Simulation summary

[r2SCAN meta-GGA] Ba2AsI [No. 166]: crystallographic density D_x = 4.68 g/cm^3, E_coh = 3.81 eV atom⁻¹
[HSEsol] rock-salt silver chloride [No. 225]: net magnetic moment μ = 0.00 μ_B/atom
[r2SCAN meta-GGA] Zr2Si (dizirconium silicide) [No. 62]: atomic volume = 19.9 Å3/atom [experimental value: Zr2Si (I4/mcm): volume 19.29 Å³/atom (diffraction)]
[HSE06 hybrid DFT] CaTiF6 (calcium hexafluorotitanate) [No. 225]: formation energy from the elements = -3.83 eV atom⁻¹
[HSE06 hybrid DFT] NaBeP [No. 194]: atomic volume = 17.1 Å3/atom
[r2SCAN meta-GGA] Rb2Li4Te3 [No. 139]: formation energy from the elements = -1.22 eV atom⁻¹
[r2SCAN+U] Pb2NiPoO6 [No. 12]: crystallographic density D_x = 9.57 g/cm^3, energy relative to competing phases = 122 meV atom⁻¹
[r2SCAN+rVV10] CuNBr [No. 64]: crystallographic density D_x = 4.32 g/cm^3, E_coh = 3.70 eV atom⁻¹
[r2SCAN meta-GGA] AgCoF5 [No. 15]: crystallographic density D_x = 4.53 g/cm^3, energy relative to competing phases = 0 meV atom⁻¹, E_coh = 3.52 eV atom⁻¹
[r2SCAN+U] schafarzikite-type NiSb2O4: formation energy from the elements = -1.45 eV atom⁻¹
[GGA-PBEsol] Co2BeSi [Fm-3m]: αK_T (PBEsol, 300 K) = 6.27 MPa/K
[r2SCAN meta-GGA] NaNbSe2 [No. 187]: net magnetic moment μ = 0.00 μ_B/atom
[r2SCAN meta-GGA] Cs2GaH4I [P21/m]: energy relative to competing phases = 15 meV atom⁻¹
[r2SCAN meta-GGA] PaAl8 [No. 139]: net magnetic moment μ = 0.00 μ_B/atom
[AFQMC on cohesion (against r2SCAN)] delafossite CuGaO2 [R-3m]: ΔE_coh (AFQMC − DFT) = -0.01 eV atom⁻¹
[r2SCAN+D4] AgScP2Se6 [No. 163]: crystallographic density D_x = 4.67 g/cm^3, energy relative to competing phases = -55 meV atom⁻¹